DFT results

Ta<sub>6</sub>NiPt<sub>3</sub> [Amm2] by DFT (r2SCAN) -> density of states within about 0.2 eV of the Fermi level 0.755 states/eV per atom
Mo<sub>2</sub>RuNi [P4/mmm] by DFT-PBEsol -> density of states within about 0.2 eV of the Fermi level 0.632 states/eV per atom, mean Fermi velocity 5.064 10⁵ m/s, shear modulus (Hill average) 130.0 GPa, Young's modulus (Hill average) 338.6 GPa, elastic constant C11 376.0 GPa, elastic constant C12 262.6 GPa
Ba<sub>2</sub>LaZrO<sub>6</sub> [C2/m], -1.6% [010] uniaxial strain by hybrid DFT (HSE06) -> density of states within about 0.2 eV of the Fermi level 0.813 states/eV per atom, energy relative to the unstrained cell 1.689 meV/atom, uniaxial stress, positive in tension -2.125 GPa
AlB2-type tantalum diboride, -2% [11-20] uniaxial strain by DFT (r2SCAN) -> density of states within about 0.2 eV of the Fermi level 0.330 states/eV per atom, mean Fermi velocity 8.981 10⁵ m/s, energy relative to the unstrained cell 6.527 meV/atom, uniaxial stress, positive in tension -11.98 GPa
ordered SrZnGe<sub>0.5</sub>Sn<sub>0.5</sub> [P-6m2] by AM05+SOC -> density of states within about 0.2 eV of the Fermi level 0.297 states/eV per atom
MgPdZn2 [I4/mmm] by rSCAN -> density of states within about 0.2 eV of the Fermi level 0.209 states/eV per atom, mean Fermi velocity 10.56 10⁵ m/s
Y<sub>2</sub>Pt<sub>2</sub>Ag [Immm] by BEEF-vdW (remark: doubtful: it relaxed to a cell whose proportions differ from the given one's by over 8%) -> density of states within about 0.2 eV of the Fermi level 0.470 states/eV per atom
TaRhCo [P63/mmc] by MS-PBEl -> density of states within about 0.2 eV of the Fermi level 0.926 states/eV per atom
TaV<sub>2</sub> Laves phase [Fd-3m] by AM05 -> density of states within about 0.2 eV of the Fermi level 1.522 states/eV per atom
PdCuAsO [P4/nmm] by DFT-PBEsol -> density of states within about 0.2 eV of the Fermi level 0.518 states/eV per atom
FeNi<sub>5</sub> [P-62m] by LDA (VWN) -> density of states within about 0.2 eV of the Fermi level 1.078 states/eV per atom, spin polarisation near the Fermi level -68.87 %, largest spin moment on one atom 2.698 μB
HfSc<sub>3</sub>Co<sub>2</sub> [Fmm2] by DFT-PBEsol -> density of states within about 0.2 eV of the Fermi level 1.277 states/eV per atom
Cr<sub>2</sub>O [P-3m1] by MS2 (remark: not the ground state; doubtful) -> density of states within about 0.2 eV of the Fermi level 1.025 states/eV per atom, mean Fermi velocity 2.958 10⁵ m/s
TiVSi [P4/nmm] by N12 -> density of states within about 0.2 eV of the Fermi level 0.543 states/eV per atom
MoRu<sub>4</sub>Co [R3] by WC -> density of states within about 0.2 eV of the Fermi level 1.208 states/eV per atom
Zr<sub>4</sub>InB<sub>2</sub>Se [P-6m2] by DFT-PBEsol -> density of states within about 0.2 eV of the Fermi level 0.501 states/eV per atom, shear modulus (Hill average) 73.89 GPa, Young's modulus (Hill average) 183.5 GPa, elastic constant C11 219.2 GPa, elastic constant C12 74.15 GPa, elastic constant C13 66.55 GPa
SrMnGe [P4/nmm], +2% [001] uniaxial strain, lateral dimensions fixed by AM05 -> density of states within about 0.2 eV of the Fermi level 0.645 states/eV per atom, spin polarisation near the Fermi level -34.77 %, largest spin moment on one atom 2.257 μB [experiment: unstrained SrMnGe (P4/nmm): ordered moment = 3.29 μB (for Mn, at a low temperature, by neutron diffraction)]
Mo<sub>2</sub>ZrN [Cmmm], using the Hf<sub>2</sub>ZrN cell parameters by DFT (LDA) -> density of states within about 0.2 eV of the Fermi level 1.044 states/eV per atom, mean Fermi velocity 2.745 10⁵ m/s
LaLuZrGa<sub>2</sub> [I-4m2], pressure: 4 GPa by DFT (r2SCAN) -> density of states within about 0.2 eV of the Fermi level 0.942 states/eV per atom
CoPt3Al4 [R3] by DFT-PBEsol -> density of states within about 0.2 eV of the Fermi level 0.605 states/eV per atom
Mo<sub>2</sub>Co<sub>3</sub>Cu [R-3m] by AM05 -> density of states within about 0.2 eV of the Fermi level 1.506 states/eV per atom, spin polarisation near the Fermi level -20.47 %, largest spin moment on one atom 0.526 μB
Ge<sub>5</sub>C<sub>3</sub> [Cm], +2% biaxial strain parallel to (001) by DFT (LDA) -> density of states within about 0.2 eV of the Fermi level 0.093 states/eV per atom, energy relative to the unstrained cell 7.521 meV/atom, mean in-plane stress, positive in tension 4.388 GPa
Mg<sub>2</sub>B [P-3m1] by DFT (LDA) -> density of states within about 0.2 eV of the Fermi level 0.306 states/eV per atom
ScHfTi2N4 [P2/m] by DFT-PBEsol -> density of states within about 0.2 eV of the Fermi level 0.349 states/eV per atom, shear modulus (Hill average) 185.1 GPa, Young's modulus (Hill average) 451.7 GPa, Poisson's ratio (Hill average) 0.220, longitudinal speed of sound in a polycrystal 8.235 km/s, transverse speed of sound in a polycrystal 4.934 km/s
MgNbCu4 [F-43m] by r2SCAN-L -> density of states within about 0.2 eV of the Fermi level 0.822 states/eV per atom
Ti3Zn2Ge [P4/mmm] by SOGGA -> density of states within about 0.2 eV of the Fermi level 0.919 states/eV per atom, spin polarisation near the Fermi level -2.55 %, largest spin moment on one atom 0.100 μB
CaCuZn [Imma] by hybrid DFT (HSE06) -> density of states within about 0.2 eV of the Fermi level 0.490 states/eV per atom
full-Heusler HfCo<sub>2</sub>Ga, -3% [111] uniaxial strain by DFT-PBEsol -> density of states within about 0.2 eV of the Fermi level 0.453 states/eV per atom, mean Fermi velocity 3.326 10⁵ m/s, spin polarisation near the Fermi level 53.95 %, largest spin moment on one atom 0.556 μB, energy relative to the unstrained cell 10.68 meV/atom, uniaxial stress, positive in tension -9.017 GPa
Ca<sub>2</sub>RuRhGe<sub>2</sub> [P-4m2], using the Sr<sub>2</sub>RuRhGe<sub>2</sub> cell parameters by PBEsol+SOC -> density of states within about 0.2 eV of the Fermi level 0.609 states/eV per atom
TiMoSi<sub>3</sub>C<sub>5</sub> [P3m1] by hybrid DFT (HSE06) -> density of states within about 0.2 eV of the Fermi level 0.208 states/eV per atom
ZrTiAs [I4/mmm] by DFT (r2SCAN) -> density of states within about 0.2 eV of the Fermi level 0.495 states/eV per atom
sodium ozonide [P2<sub>1</sub>] by mBEEF -> density of states within about 0.2 eV of the Fermi level 1.164 states/eV per atom